Within r2SCAN meta-GGA, Pd$_3$CuAl (No. 65) is found to have a net spin moment of 0.00 μ_B/atom. Within r2SCAN meta-GGA, Y$_3$Au$_4$Zn$_2$ (No. 38) is found to have a cell volume per atom of 20.8 Å³ per atom. The (10-11) surface of LuAuGe (P63mc) was studied in r2SCAN meta-GGA, where its surface energy per unit area equals 1.34 J/m². Within r2SCAN meta-GGA, Ce2Pt3ZnSi4 (P-4m2) is found to have a cell volume per atom of 17.9 Å³ per atom. a CsPt$_4$Ge$_4$(110) slab (No. 87) was studied in r2SCAN meta-GGA, where its WF equals 2.44 eV. Within RPBE, a Ce$_3$B$_2$N$_4$(101) slab (No. 71) is found to have an O adsorption energy (RPBE) of -2.365 eV. Within r2SCAN+rVV10, CuAlTeS (No. 24) is found to have a rigidity modulus of 30 GPa and a modulus of elasticity of 80 GPa. Within a hydrogen-like model (on r2SCAN's band mass), a lithium interstitial defect in YAl$_2$N$_3$ (No. 36) (remark: a hydrogen-like estimate) is found to have a donor energy level below the bottom of the conduction band of 0.05 eV and a depth ΔE of the deepest defect level from the closer of E$_c$ and E$_v$ of 0.05 eV. Ti$_2$Ni$_3$Zn (No. 164) was studied in r2SCAN meta-GGA, where its crystallographic density D$_x$ equals 7.35 g/cc, its E$_{hull}$ (compound itself excluded from the hull) equals 28 meV per atom, its cohesive energy equals 4.52 eV atom⁻¹ and its total DOS at the Fermi energy equals 0.76 per eV per atom. a Ca$_9$Ge$_5$(0001) slab (No. 176) was studied in r2SCAN meta-GGA (remark: on (0001), C next to Ca, H to Ca and Ge), where its dissociation barrier of adsorbed CH$_4$ (r2SCAN) equals 0.98 eV, its r2SCAN CH$_4$(g) dissociative chemisorption barrier equals 0.839 eV and its transition-state (TS) energy for CH$_4$ splitting at the r2SCAN level equals 0.84 eV. Measurements on NbIr (P4/mmm) find a volume of 15.65 Å³/atom (diffraction). L10 NbIr was studied in r2SCAN meta-GGA, where its cell volume per atom equals 15.8 Å³ per atom. Within r2SCAN, harmonic, Sc2Ni3Ge5 (Cmc21) is found to have a softest optical mode frequency at the Γ point (r2SCAN, negative for an unstable mode) of 65 1/cm, a highest Γ-point phonon frequency without LO-TO splitting (r2SCAN) of 302 1/cm, a lowest r2SCAN phonon frequency at zone-boundary points q = G/2 (negative if imaginary) of 37 1/cm, a frequency of the leading phonon instability in r²SCAN (negative, 0 if no mode is unstable) of 0 1/cm, a maximum phonon frequency (r2SCAN) of 302 1/cm and a ⟨ω$_{ph}$⟩ (r2SCAN) of 174 1/cm. Within r2SCAN+rVV10, a CaSnSe$_2$(210) slab (No. 123) is found to have a surface energy per unit area of 0.55 J/m². Within r2SCAN meta-GGA, Cr$_4$Al (No. 87) is found to have a rigidity modulus of 127 GPa and a modulus of elasticity of 278 GPa. a TiCu$_3$(021) slab (No. 59) was studied in BEEF-vdW, on RPBE's structures, where its ΔE$_{ads}$ of S* (DFT, BEEF-vdW) equals -2.41 eV. Within HSE06 hybrid DFT, Ti$_3$SnO$_8$ (No. 3) is found to have an electron complexity factor (HSE06) of 1.2, a HSE06 conduction-band effective mass in the light-mass direction of 0.84 m_e, an effective mass m* of electrons along the axis of largest mass from the HSE06 hybrid functional of 3.17 m_e, a smallest HSE06-calculated vertical energy difference between the electron band and the next band near the CB edge of 0.40 eV, an assured electron Fermi-surface complexity factor N$_v$*K* at the HSE06 level of 1.2 and an assured electron density-of-states effective mass (HSE06) of 1.61 m_e. A manganese interstitial defect in ordered Sr$_{0.75}$Ca$_{0.25}$O (No. 221) was studied in the study of a defect (r2SCAN, against HSE06's band edges), where its energy of formation of the defect with the Fermi energy at the gap centre, in the growth limit that favours it equals 2.37 eV and its formation energy of the interstitial with the Fermi level at midgap, referenced to the pure element equals 2.37 eV. Within r2SCAN meta-GGA, Na$_3$POS$_3$ (No. 36) is found to have a rigidity modulus of 15 GPa and a modulus of elasticity of 38 GPa. Ba$_4$Nb$_2$WO$_{12}$ (No. 160) was studied in derived from a search for surface states (r2SCAN) (remark: a learned potential puts a cut that couldn't be used 0.38 J/m² lower), where its bulk bandgap retention at the surface with a semilocal functional equals 95 %. Within HSE06 hybrid DFT, Cd$_7$P$_{10}$ (No. 43) is found to have a valence band complexity factor N$_v$*K* from HSE06 of 1.3, a m$_h$* in the lightest direction (HSE06) of 0.55 m_e, a largest eigenvalue of the HSE06 hole effective mass tensor of 0.94 m_e, a minimum vertical separation between the two highest valence bands near the VBM (HSE06) of 0.17 eV, an assured valence-band Fermi surface complexity factor N$_v$*K* from HSE06 of 0.8 and an assured DOS mass m$_d$* for holes from HSE06 of 0.50 m_e. Within r2SCAN meta-GGA, the (021) surface of Zn15RhO16 (Cm) is found to have a surface energy per unit area of 1.11 J/m². Within PBE0, NaSr$_7$Mg$_{16}$O$_{24}$ (No. 8) is found to have a crystallographic density D$_x$ of 4.01 g/cc and an E$_{hull}$ (compound itself excluded from the hull) of 96 meV per atom. Within r2SCAN, of the electrons alone, at long wavelengths, CdIn$_2$GeN$_4$ (No. 31) is found to have a real part of the refractive index of 2.683 and a Δn of 0.022. an Y$_5$Ge$_4$(001) slab (No. 64) was studied in r2SCAN meta-GGA, where its surface energy per unit area equals 1.10 J/m². Within r2SCAN meta-GGA, Er$_2$Fe$_3$Si$_5$ (No. 128) is found to have a cell volume per atom of 14.3 Å³ per atom. BaGe$_6$ (No. 63) was studied in r2SCAN meta-GGA, where its net spin moment equals 0.00 μ_B/atom. Within r2SCAN+rVV10, Mo5As4 (I4/m) is found to have a formation energy per atom of -0.33 eV atom⁻¹. Within r2SCAN+rVV10, MnTiSe$_5$ (No. 11) is found to have a net spin moment of 0.00 μ_B/atom. Within r2SCAN+rVV10, CsCu$_3$O$_2$ (No. 164) is found to have a crystallographic density D$_x$ of 4.88 g/cc, an E$_{hull}$ (compound itself excluded from the hull) of 6 meV per atom and a cohesive energy of 3.96 eV atom⁻¹. a Sr$_3$Ga$_2$O$_6$(001) slab (No. 12) was studied in the study of adsorption in HSE06 (starting from r2SCAN's structures) (remark: at this coverage), where its H adsorption energy (HSE06) equals 0.69 eV. Within r2SCAN meta-GGA, a Sc$_4$As$_3$(321) slab (No. 220) is found to have a surface energy per unit area of 1.19 J/m². Within r2SCAN meta-GGA, CeSnOS$_2$ (No. 129) is found to have a cell volume per atom of 20.6 Å³ per atom.